First-principles data

r²SCAN run on Ti2FeCoSi (space group P1) finished: magnetic moment = 0.32 μB/atom
r2SCAN+U+rVV10 run on Co2B6O9ClF2(NO3) (space group R3) finished: volume = 10.3 Å³/atom
r²SCAN run on LiMnP (space group R-3m) finished: volume = 16.3 Å³/atom
r²SCAN run on RuIrO3 (space group R32) finished: magnetic moment = 0.00 μB/atom
r2SCAN+rVV10 run on Zn2Sn2As3P (space group P1) finished: magnetic moment = 0.00 μB/atom
r²SCAN run on GaTiPN4 (space group I-4) finished: density = 4.08 g/cm³, energy above competing phases = 108 meV/atom, cohesive energy = 5.16 eV/atom
r²SCAN run on Zr7C2 (space group P-3m1) finished: density = 6.28 g/cm³, energy above competing phases = 26 meV/atom, cohesive energy = 6.59 eV/atom, states at Fermi level = 0.57 per eV per atom
r2SCAN+rVV10 run on GaHfF7 (space group P-1) finished: formation energy = -3.58 eV/atom
r²SCAN run on ordered RhCd0.5Zn0.5 (space group Fm-3m) finished: volume = 14.9 Å³/atom
r²SCAN run on CaBe(CO3)2 (space group C222_1), gap: HSE06, wavelength: 589, thickness: 500 finished: computed Kane energy of the transition across the least direct gap = 0.12 eV
r²SCAN run on MgZn3Se4 (space group P-43m) finished: formation energy = -0.99 eV/atom
r2SCAN+rVV10 run on Bi2Sb (space group P-3m1) finished: bulk modulus = 36 GPa
r²SCAN run on KAl2SbO6 (space group C2/m) finished: density = 3.60 g/cm³, energy above competing phases = 55 meV/atom, cohesive energy = 5.25 eV/atom
r2SCAN+U run on TiW2O6 (space group P-42_1m) finished: volume = 11.3 Å³/atom
r²SCAN run on Nb2Mn3Zn (space group P63/mmc) finished: largest atomic moment = 3.10 μB, magnetisation = 0.00 T, size of the spin polarisation at Fermi level = 0.00 %, lead of parallel spins over the best other order = -240 meV per magnetic atom
r2SCAN+U run on Cr3Nb2WO12 (space group I4_1md) finished: density = 6.11 g/cm³, energy above competing phases = 11 meV/atom
r²SCAN run on HfGe2N4 (space group Pbam) finished: magnetic moment = 0.00 μB/atom
the learned potential PET-MAD, at its own relaxed structure and not DFT's run on NbZnAlSi (space group I-4m2) finished: volume in a learned potential, at its own relaxed structure = 14.63 Å³ per atom, formation energy in a learned potential, at its own relaxed structures = -0.310 eV per atom, energy above rivals in a learned potential, at its own relaxed structures = 95 meV per atom
r2SCAN+rVV10 run on Ba2Zn4Mn2As2Te5 (space group I-4m2) finished: density = 5.76 g/cm³, energy above competing phases = 35 meV/atom, cohesive energy = 3.32 eV/atom
a learned potential, on a structure that the potential relaxed and DFT didn't run on Ni3PdSb3 (space group Pnma) finished: volume by a learned potential, on a structure that it relaxed and DFT didn't = 16.86 Å³ per atom, formation energy by a learned potential, on a structure that it relaxed and DFT didn't = -0.260 eV per atom, energy above rivals by a learned potential, on a structure that it relaxed and DFT didn't = 110 meV per atom
r2SCAN+U run on iron sesquioxide (space group P1) finished: volume = 10.6 Å³/atom [measured: Fe2O3 (R-3c): volume 10.04 Å³/atom (diffraction)]
GGA-PBEsol run on Fe3C4H6S3 (space group C2/m) finished: density = 2.64 g/cm³, energy above competing phases = 16 meV/atom, states at Fermi level = 0.17 per eV per atom
HSE run on aluminum trifluoride (space group P6_322) finished: computed band gap = 10.51 eV [measured: AlF3 (R-3c): band gap 11.0 eV (approximate value)]
r²SCAN run on Mo3Re2C4 (space group P6_3/mmc) finished: density = 12.18 g/cm³, energy above competing phases = 7 meV/atom, cohesive energy = 7.06 eV/atom, states at Fermi level = 0.26 per eV per atom